Calculations on ZrNb3N4 (No. 166) (pressure: 2 GPa) with DFT-PBE (remark: doubtful) yield a DOS within ~0.2 eV of E_F of 0.457 states/eV per atom.
With LAK, we obtain for Nb3AsP2 (No. 8) (+2% (010) biaxial strain) (remark: doubtful: the average over energy may be far from the value at the Fermi level itself, and can even change the other way) a DOS within ~0.4 eV of E_F of 0.251 states/eV per atom.
With PBE+D3(BJ)+U, we obtain for RbZn2AsS (I-4m2) a lowest zone-center optical phonon frequency (negative if imaginary) of 38.76 cm⁻¹.
Calculations on IrCuAl6 (P-6m2) (at 6 GPa) with PET-OMat-S (machine-learned potential) yield a cell volume per atom of 14.9 Å3/atom.
Calculations on Sr3Ta2S7 (No. 12) (pressure: 1 GPa) with DFT-PBEsol yield a cell volume per atom of 22.6 Å3/atom.
Calculations on B20 NiSi with DFT-PBEsol yield a cell parameter a of 4.469 angstrom, a density of 6.459 g/cm³, an average nearest-neighbor distance ⟨d_NN⟩ of 2.342 angstrom, a shortest Si–neighbor distance in the first coordination shell of 2.342 angstrom and a distance from Si to its farthest first-shell neighbor of 2.421 angstrom. Experiment gives NiSi (orthorhombic, Pnma) a density of 5.97 g/cm³ (calculated from X-ray lattice constants).
Calculations on W2B (No. 60) with DFT-PBE yield a cell volume per atom of 13.2 Å3/atom. As measured, W2B (I4/mcm) has a volume of 12.26 Å³/atom (diffraction).
With BLYP, we obtain for NiPtGeSi (No. 6) a calculated electronic band gap of 0.00 eV.
With CHGNet 0.3.0 (machine-learned potential), we obtain for an atomically thin sheet of Bi2Te3 a lowest zone-center optical phonon frequency (negative if imaginary) of 11.20 cm⁻¹.
Calculations on GaAl7As4Sb4 (No. 8) (+3% (100) biaxial strain) with HSE06@PBE yield a calculated electronic band gap of 0.88 eV.
With optB88-vdW, we obtain for Na2YAuCl6 (No. 225) (pressure: 4 GPa) a cell volume per atom of 26.8 Å3/atom.
With DFT (LDA), we obtain for an atomically thin sheet of Al3Se2S (remark: doubtful) an effective mass of electrons of 0.47 m₀.
With DFT-PBE, we obtain for CsCl-type ZrRu (+1.2% (001) biaxial strain) a DOS within ~0.2 eV of E_F of 0.332 states/eV per atom, a ⟨v_F⟩ of 6.227 10⁵ m/s, a total energy per atom referenced to zero strain of 6.057 meV atom⁻¹ and a mean biaxial stress (tension positive) of 4.601 GPa.
With SevenNet-0 (machine-learned potential), we obtain for Ga6AsN5 (No. 157) (+0.8% (0001) biaxial strain) a cell volume per atom of 13.6 Å3/atom.
With DFT-PBEsol, we obtain for Sn3SeTe2 (No. 164) (-0.75% (0001) biaxial strain) a lowest zone-center optical phonon frequency (negative if imaginary) of 34.32 cm⁻¹.
Calculations on Pd3Ni3GeSi2 (P-6) (+0.8% biaxial strain in the (0001) plane) with WC yield a DOS within ~0.2 eV of E_F of 0.242 states/eV per atom.
Calculations on Na3CuI4 (No. 166) with r2SCAN+D3(BJ)-ATM yield a cell volume per atom of 29.9 Å3/atom.
With PET-OMAD-S (machine-learned potential), we obtain for RbYAg8 (No. 12) a cell volume per atom of 21.5 Å3/atom.
With DFT-PBEsol, we obtain for Pb2BiTaO6 (No. 53) a heat of formation of -1.71 eV atom⁻¹.
Calculations on alpha-alane (AlH3) (uniaxial [0001] strain of +1%) with DFT (LDA) (remark: without LO-TO splitting) yield an ω_max(Γ) of 1871 cm⁻¹.
With DFT-PBE, we obtain for LaYAl2O6 (No. 155) a cell volume per atom of 10.8 Å3/atom.
Calculations on CdHgTe2 (No. 115) with DFT-PBEsol (remark: without LO-TO splitting) yield an ω_max(Γ) of 147 cm⁻¹.
With DFT-PBEsol, we obtain for BaSbCl (No. 9) (uniaxial [010] strain of +0.5%) (remark: without LO-TO splitting) an ω_max(Γ) of 160 cm⁻¹.
Calculations on Ta2O5 (No. 55) ([100]–[010] shear strain: +1.2%) with DFT-PBE yield a calculated electronic band gap of 3.06 eV. As measured, unstrained Ta2O5 (phase not stated) has a band gap of 4.0 eV (approximate).